First-principles data

tetragonal Fe3Pd [P4/mmm] | r²SCAN | maximum on-site magnetic moment: 3.16 μ_B | Js: 2.08 T | magnitude of the spin polarisation P at the Fermi energy: 64 % | energetic preference for ferromagnetism over the lowest-lying alternative ordering: 6 meV per magnetic atom
MgTe [R-3m] | r²SCAN | atomic volume: 26.3 Å^3/atom [observed: MgTe (P63mc): volume 32.42 Å³/atom (diffraction)]
monoclinic La2Be3B6O15 [Cc] | HSE06 with spin-orbit coupling | difference between the direct and fundamental band gaps (HSE06+SOC): 0.08 eV | spin–orbit lowering of the HSE06 gap Eg: -0.01 eV
cubic YHfN2 [Fd-3m] | r²SCAN | spectral width of the transparent region above the lowest plasmon frequency: 0.53 eV | width of the energy window where the principal components of Re ε differ in sign: 0.00 eV | C*: 97 | L*: 87 | red–green coordinate a*: -6 | CIE b*: 97
Sc7ZrNb2N10 [R-3m], spin-orbit: if heavy | r²SCAN | r2SCAN electron-phonon resistivity at 300 K in the lowest-resistivity direction, including any SOC correction: 37.12 micro-ohm cm | maximum-to-minimum directional resistivity ratio from r2SCAN with any spin-orbit coupling correction: 11.19 | electrical resistivity due to phonon scattering at 77 K in the Ziman approximation, using r2SCAN with any correction for spin-orbit interaction: 2.73 micro-ohm cm | d ln ρe-ph/dT at T = 300 K (r2SCAN, SOC-corrected where applicable): 0.481 % per K | electron Drude lifetime τD at T = 300 K from r2SCAN, with spin–orbit correction if any: 14.7 fs | r²SCAN intraband plasma frequency with spin-orbit coupling correction, if any: 2.50 eV
Gd2WO6 [P212121] | r²SCAN | ΔEf: -3.24 eV per atom [observed: Gd2WO6 (C2/c): formation enthalpy -2824 kJ/mol, or -3.252 eV/atom]
orthorhombic LiCu2Sn [Pmmn] | r²SCAN | net magnetization: 0.00 Bohr magnetons per atom
TiTa3Re4 [Im-3m] | r²SCAN | net magnetization: 0.00 Bohr magnetons per atom
trigonal RbSn3Sb3 [P3m1] | HSE06 | theoretical density: 5.35 g/cc | energy relative to competing phases: 65 meV atom⁻¹
HgAsP [P41212], temperature: 600, bands: hse06, carriers: holes, doping: 19 | AMSET without the carriers' screening of phonons (r2SCAN's bands fitted to HSE06's, with spin-orbit coupling) | μh (AMSET, 600 K): 44 cm2/V·s | hole mobility μh at 600 K along the second-highest-mobility axis (AMSET): 31 cm2/V·s | POP share of the total hole scattering rate at 600 K (pure crystal): 95 % | inverse hole lifetime due to polar phonons in the impurity-free crystal at 600 K: 87.5 per ps | AMSET carrier mobility at a p-type doping level of 10¹⁹ cm⁻³ and T = 600 K: 39 cm2/V·s | hole conductivity σp from AMSET (10¹⁹ holes/cm³, 600 K): 63 S/cm
tetragonal PtGa5 [I4/mcm] | r²SCAN | B0: 99 GPa
Nb2RhB2 [P4/mnc] | r²SCAN | atomic volume: 11.9 Å^3/atom